B20 FeSi by PBE (remark: without LO-TO splitting) → top optical phonon 462 cm-1; vs experiment: highest zone-centre phonon = 466 cm⁻¹ (cubic, single crystal, 20 K, infrared reflectivity with Kramers-Kronig analysis)
scheelite-type CaMoO4 (I41/a), -0.5% biaxial strain in the (001) plane by r2SCAN → volume 13 Å³/atom; vs experiment: unstrained CaMoO4 (I41/a): volume = 12.99 Å³/atom (298 K, diffraction)
ZrI4 (P2/c), uniaxial strain ∥ [100]: +2.4% by PBE+D3(BJ) → energy relative to the unstrained cell 0.889 meV/atom, uniaxial stress, positive in tension 0.322 GPa
stannite SnZnCu2Se4, at 2 gigapascals by PBEsol → lowest optical phonon at the zone centre (negative if imaginary) 52.15 cm⁻¹
Al2ScGaO6 (R3), +0.8% isotropic strain within the (11-20) plane by MACE-MPA-0 (machine-learned potential) → energy relative to the unstrained cell 1.314 meV/atom, mean in-plane stress, positive in tension 2.648 GPa
ordered Mg0.375Zn0.625O (P3m1), ordered P3m1 structure with 12% unlike-atom pairs by rSCAN (remark: doubtful: it includes the strain energy of another functional's geometry) → energy relative to the P3m1 order with 38% unlike pairs 2.510 meV/atom
2H-AlAgO2, +1% isotropic strain within the (0001) plane by PBEsol+D3(BJ) (remark: doubtful) → hole mass (harmonic mean over directions) 2.281 m_e
Si7C3Ge4 (R3m), -2% isotropic strain within the (0001) plane by LDA → computed band gap 0.0 eV
Al4N3P (P-6m2) by PBE+D3(BJ) (remark: without LO-TO splitting) → top optical phonon 865 cm-1
hcp Ni by r2SCAN → density of states within about 0.2 eV of the Fermi level 1.533 states/eV per atom, spin polarisation near the Fermi level -81.43 %, largest spin moment on one atom 0.689 μB; vs experiment: Ni (Fm-3m): ordered moment = 0.62 μB (for Ni, neutron scattering)
zinc-blende ZnS (F-43m), uniaxial strain ∥ [111]: -2% by MACE-MPA-0 (machine-learned potential) → volume 20 Å³/atom; vs experiment: unstrained ZnS (F-43m): volume = 19.84 Å³/atom (diffraction)
lonsdaleite (C) (P63/mmc), -1% biaxial strain in the (0001) plane by GW (G0W0 from PBE) → computed smallest direct gap 6.836 eV; vs experiment: unstrained C (Fd-3m): smallest direct gap = 7.3 eV (ultraviolet reflectance with Kramers-Kronig analysis)